Computed values

D022 Pd$_{3}$In, Ni dopant on an In site, 1-in-8 replacement by r2SCAN+rVV10 → DOS near E$_{F}$ (about ±0.4 eV) 0.643 states/eV per atom, spin polarization near E$_{F}$ -8.12 %, total magnetization of the cell 1.657 μ_B, maximum spin magnetic moment on a single atom 1.278 μ_B
ZrPdAs (zirconium palladium arsenide) in P6$_{3}$/mmc, hexagonal by HSE06 → computed electronic gap between occupied and empty levels 0.101 eV
Nb$_{3}$Te$_{4}$ (niobium telluride) in P6$_{3}$/m, hexagonal, S dopant on a Te site (6-fold site), 1-in-16 replacement by PBEsol+DMFT → largest paramagnetic-state d-shell local moment at long times 0.119 μ_B, max. d-shell μ$_{inst}$ 1.738 μ_B
Ni-Sn compound NiSn in P6$_{3}$/mmc, hexagonal, (10$\bar{1}$0) face, film thickness 13.6 Å by HSE06 → DOS near E$_{F}$ (about ±0.2 eV) 0.436 states/eV per atom
MnGaAlO$_{4}$ (manganese gallium aluminum oxide) in Cmcm, orthorhombic, neutral Ga on the Mn site, simulation box of 28 atoms by B1WC (remark: not the ground state; doubtful: the moment doesn't fit the electron count, so bands are partly filled on this k-mesh) → computed width of the largest electronic gap close to E$_{F}$ 1.117 eV, computed electronic gap between occupied and empty levels 0.000 eV, total magnetization of the cell 15 μ_B, maximum spin magnetic moment on a single atom 4.569 μ_B
AgBiW$_{2}$O$_{8}$ (silver bismuth tungsten oxide) in C2/m, monoclinic, neutral O self-interstitial, 24-atom supercell, referenced to the pure elements by HSE06 (remark: doubtful: it includes the strain energy of another functional's geometry) → defect formation enthalpy ΔH$_{f}$ 1.51 eV
Ru-Al compound RuAl$_{2}$ in I4/mmm, tetragonal, Pb dopant on a Ru site, 1-in-16 replacement by HSE06 → computed width of the largest electronic gap close to E$_{F}$ 0.359 eV, computed electronic gap between occupied and empty levels 0.000 eV [measured: undoped RuAl2 (Fddd): band gap = 0.3 eV (polycrystal, 95% dense, Arrhenius fit of resistivity above 500 K)]
NpS in Fm-3m, (001) surface, 8.1 Å film by HSE06 → net magnetic moment μ 2.02 μB per atom
FeAg$_{3}$F$_{7}$ (iron silver fluoride) in Cmmm, orthorhombic, neutral Ag monovacancy (8-fold site), simulation box of 33 atoms by PBEsol (remark: not the ground state) → DOS near E$_{F}$ (about ±0.4 eV) 0.459 states/eV per atom, spin polarization near E$_{F}$ 30.53 %, total magnetization of the cell 11.02 μ_B, maximum spin magnetic moment on a single atom 3.746 μ_B
La$_{3}$PSe$_{2}$ in C2/m, monoclinic, neutral P self-interstitial, 36-atom supercell, referenced to the pure elements by PBEsol → defect formation enthalpy ΔH$_{f}$ 1.57 eV
Ca$_{3}$SbBr$_{3}$ in Pm$\bar{3}$m, cubic, neutral Sb monovacancy, simulation box of 28 atoms by PBEsol → mean outward displacement of first-shell atoms from the defect site -0.030 angstrom, largest atomic shift in the host crystal 0.057 angstrom
Pt-Ag compound Pt$_{4}$Ag in R$\bar{3}$m, rhombohedral, neutral Pt monovacancy (next to 12 Pt), supercell of 35 atoms, under silver-rich conditions by vdW-DF2 (remark: doubtful: it includes the strain energy of another functional's geometry) → defect formation enthalpy ΔH$_{f}$ -0.92 eV
ScV$_{2}$B$_{6}$ (scandium vanadium boride) in P6/mmm, hexagonal by HSE06 → DOS near E$_{F}$ (about ±0.4 eV) 0.244 states/eV per atom
HfZrS2Se2 in Pm, sheet, 2 layers by GLLB-SC (remark: doubtful) → effective mass of electrons 0.48 mₑ
Li$_{2}$SnF$_{6}$ (lithium tin fluoride) in P4$_{2}$/mnm, tetragonal, neutral Li on the Sn site, 36-atom supercell, referenced to the pure elements by BLYP (remark: doubtful: it includes the strain energy of another functional's geometry) → defect formation enthalpy ΔH$_{f}$ 7.25 eV
Mg-Y compound Mg$_{5}$Y in P4/mmm, tetragonal by PBEsol → V/N 23.7 Å³ per atom